Task: estimate the PBEsol result for As1 Ba1 Mn1 P1 in I4/mmm, No. 139 (at 2 gigapascals).
Answer: volume 21.4 Å^3/atom

Task: estimate the PBE result for Ti4C3N in R-3m.
Answer: volume 10.0 Å^3/atom

Q: What does PBE give for Ba2 O1 Pb1 Sr1 in P4/mmm, No. 123 (+2.4% (001) biaxial strain)?
A: The volume is 32.9 Å^3/atom.

Q: What does SevenNet-l3i5+D3(BJ) (machine-learned potential) give for Hf1 O4 Sn1 in P-4m2, No. 115?
A: The volume is 11.4 Å^3/atom.

Task: estimate the PET-OMat-S (machine-learned potential) result for ReO3-type TiF3.
Answer: volume 15.4 Å^3/atom
In experiments on TiF3 (R-3c), the volume is 14.53 Å³/atom (diffraction).

Q: What does PBE give for Al1 Cd1 In1 O4 in Imma, No. 74 (-1.2% (001) biaxial strain)?
A: The volume is 12.4 Å^3/atom.

Task: estimate the optB88-vdW result for O4 Sn3 Zn1 in P4mm, No. 99.
Answer: volume 19.0 Å^3/atom

Q: What does PBEsol give for Sc3GaAl2N6 in P3m1?
A: The volume is 12.4 Å^3/atom.

Q: What does PET-OMat-S (machine-learned potential) give for Ge3 N8 Si3 in P-6, No. 174?
A: The volume is 11.6 Å^3/atom.

Task: estimate the PBEsol result for Pb3ZrPtS7 in I4mm.
Answer: volume 23.3 Å^3/atom

Task: estimate the MACE-MPA-0 (machine-learned potential) result for F6 K3 Mo1 in Fm-3m, No. 225 (at 5 gigapascals).
Answer: volume 17.6 Å^3/atom

Task: estimate the PBE result for In3GaAs2Sb2 in R3m (+0.5% uniaxial strain along [11-20]).
Answer: volume 31.5 Å^3/atom